At the AM05 level, wurtzite copper hydride shows an effective isotropic shear modulus μ of 34.6 GPa, an effective isotropic Young modulus Y of 95.0 GPa, an effective isotropic Poisson ratio of 0.374, a single-crystal elastic constant C11 of 169 GPa, a single-crystal elastic constant C12 of 103 GPa and a single-crystal elastic constant C13 of 104 GPa.
According to OFR2, zinc-blende GaP [F-43m] has a theoretical band gap of 1.65 eV. In the lab, GaP (F-43m) shows a band gap of 2.26 eV (300 K).
At the AM05 level, osmium digermanide [C2/m] shows a lattice parameter a of 8.984 angstrom, a lattice parameter b of 3.078 angstrom, a lattice parameter c of 7.649 angstrom and a ∠(a, c) of 119.11 °.
At the r2SCAN0 level, triclinic copper tungstate [P-1] shows a Cu spin moment of 0.81 μB. When CuWO4 (P-1) is measured, the ordered moment is 0.67 μB (for Cu).
At the G0W0@r2SCAN, plus r2SCAN's shift by spin-orbit coupling level, Ba6SbB3S12 [P2_1/c] (after r2SCAN+rVV10 structural relaxation) shows a theoretical band gap of 3.96 eV.
At the revPBE+D3 level, Heusler Ni2TiIn shows a Ni spin moment of 0.00 μB and a Ti spin moment of 0.00 μB.
At the HSE level, antifluorite lithium telluride shows a theoretical minimum vertical gap between the valence and conduction bands of 4.04 eV.
According to HSE, HoIr [Pm-3m] (remark: in its own antiferromagnetic order; 4f moments left out) has a net magnetization of 0.00 μB/atom.
At the AM05 level, cesium arsenide [P6_3cm] shows a mean atomic volume of 48.0 A^3/atom. Measurements on Cs3As (P63cm) find a volume of 46.77 Å³/atom (293 K, diffraction).
According to LDA, Cs2AgBiBr6 [Fm-3m] has a single-crystal elastic constant C33 of 59.1 GPa, a single-crystal elastic constant C44 of 7.7 GPa and a single-crystal elastic constant C66 of 7.7 GPa. In experiments on it, the C44 is 10.1 GPa (single crystal, 293 K, Brillouin light scattering).
According to revPBE, CsTbCdSe3 [Cmcm] has a formation energy of -1.35 eV atom⁻¹.
At the revPBE level, InBr [Cmcm] (remark: it relaxed far from the starting structure) shows a formation energy of -0.71 eV atom⁻¹. Experimentally, InBr (Cmcm) has a formation enthalpy of -175.3 kJ/mol (298 K).